## R-phase NiTi in No. 147, [0001] axis strained uniaxially by +0.5%
DFT-r2SCAN results
lattice constant a: 7.198 Å
unit-cell parameter c: 5.354 Å
ρ: 6.628 g/cm^3
average nearest-neighbor distance ⟨dNN⟩: 2.463 Å
shortest Ti nearest-neighbour distance: 2.388 Å
distance from titanium to the furthest atom in its first coordination sphere: 3.211 Å
measured: unstrained NiTi (phase not stated): density = 6.45 g/cm³ (near-equiatomic alloy); unstrained NiTi (P-3): a = 7.341, c = 5.27 Å (diffraction)

## potassium pentachlorooxomolybdate(V) (K2MoOCl5) in No. 107
DFT-PBEsol results
formation enthalpy: -1.60 eV per atom

## La1 N2 Zr1 in No. 166
SCAN results
remark: doubtful: it includes the strain energy of another functional's geometry
formation enthalpy: -1.83 eV per atom

## Ta3Nb in Cmcm, +1.12% shear strain between [001] and [100]
PET-MAD-S 1.6 (machine-learned potential) results
strain energy per atom: 0.255 meV per atom
shear stress: 0.376 GPa

## C2 Co4 Mn1 Ru1 Sc2 in No. 139
SOGGA results
remark: doubtful: it includes the strain energy of another functional's geometry
formation enthalpy: -0.28 eV per atom

## CuAl3P2S2 in P-4m2
SCAN+rVV10 results
remark: doubtful
electron effective mass m*: 0.41 m_0

## Cl3 Ge1 in No. 148
HSE06+D3 results
energy at which optical absorption first reaches 10 per micrometre: 4.971 eV
reflectance at 589 nm: 6.678 %
index of refraction at 589 nm: 1.697
589 nm extinction coefficient: 0.000
index of refraction at 193 nm: 2.161
193 nm extinction coefficient: 0.086

## As1 Cr2 Ir1 O8 in No. 65
MACE-MPA-0 (machine-learned potential) results
V/N: 10.4 Å³/atom

## C3H3BrN2O3 in No. 11, -1% isotropic strain within the (001) plane
HISS results
electron effective mass m*: 3.56 m_0

## Mo2V2S3Te5 in P3m1
PBEsol+SOC results
DOS within ~0.4 eV of EF: 0.394 states/eV per atom
maximum local spin moment: 0.722 μB
maximum absolute m_orb over all atomic sites: 0.031 μB

## F6 Hg1 Pt1 in No. 148
WC results
min. optical phonon freq. at Γ (imag. as negative): 99.72 cm⁻¹

## F6 In1 Na1 Sn1 in No. 149
DFT-HSE06 results
calculated band gap Eg: 3.76 eV

## HfPdAg in I4mm, +0.5% uniaxial strain along [110]
vdW-DF2 results
V/N: 19.4 Å³/atom

## Al5 As5 Se1 Y1 in No. 1
PET-OMat-S (machine-learned potential) results
remark: without LO-TO splitting
maximum zone-center phonon frequency (no LO-TO splitting): 312 cm⁻¹

## Ge4 Pd1 Pt3 Zr4 in No. 6
r²SCAN-L results
remark: doubtful: it includes the strain energy of another functional's geometry
formation enthalpy: -0.93 eV per atom

## Sr2GeS3 in C2/c, on the lattice of Sr2SnS3
GLLB-SC results
electron effective mass m*: 0.82 m_0

## Ta1 Ti3 in No. 139
DFT-PBEsol results
elastic stiffness c13: 135.3 GPa
elastic stiffness c33: 141.1 GPa
elastic stiffness c44: 70.76 GPa
ν_VRH: 0.415

## Au4 Li1 in No. 71
MS0 results
calculated band gap Eg: 0.00 eV

## silver copper selenide (AgCuSe) in No. 194
DFT (LDA) results
V/N: 16.4 Å³/atom
measured: AgCuSe (Pmmn): volume = 17.57 Å³/atom (diffraction)

## iridium monosilicide (IrSi) in No. 14, +2.4% isotropic strain within the (001) plane
DFT-HSE06 results
strain energy per atom: 18.60 meV per atom
mean in-plane stress σ∥ (positive = tensile): 8.831 GPa

## VCo3 in Pm-3m
DFT (LDA) results
DOS within ~0.2 eV of EF: 0.788 states/eV per atom
mean magnitude of the group velocity on the Fermi surface: 2.985 10⁵ m/s

## CsVCl6 in F-43m
SevenNet-0 (machine-learned potential) results
remark: without LO-TO splitting
maximum zone-center phonon frequency (no LO-TO splitting): 329 cm⁻¹

## Ag1 Au1 Br2 Cu1 I2 in No. 39
r²SCAN-L results
remark: doubtful: it includes the strain energy of another functional's geometry
energy relative to the C2 ordering: 0.762 meV per atom

## Ge3P4 in P-43m
DFT-PBEsol results
bulk modulus: 60 GPa

## Ni2 O6 Sr1 in No. 162, fixed SrPt2O6 cell
DFT-PBEsol results
isotropic aggregate VS: 2.794 km s⁻¹
θD from the mean sound velocity: 382.3 K

## O1 S2 Sc2 in No. 129
rVV10 results
remark: without LO-TO splitting
maximum zone-center phonon frequency (no LO-TO splitting): 572 cm⁻¹

## BaSn2 in P6/mmm
rev-vdW-DF2 results
V/N: 36.8 Å³/atom
measured: BaSn2 (P-3m1): volume = 34.65 Å³/atom (293 K, diffraction)

## Al1 Ni7 in No. 225
DFT-PBEsol results
bulk modulus: 217 GPa

## Hf2 Mn3 Re1 in No. 166
optPBE-vdW results
formation enthalpy: -0.34 eV per atom

## MoCrSb4 in Cm
HISS results
calculated band gap Eg: 0.00 eV

## ordered Rb0.5Li0.5HBrCl in No. 1
PET-MAD-S 1.6 (machine-learned potential) results
isotropic aggregate VS: 1.544 km s⁻¹
θD from the mean sound velocity: 173.9 K

## BaCaRuGaO6 in F-43m
DFT-PBEsol results
remark: not the ground state
V/N: 11.9 Å³/atom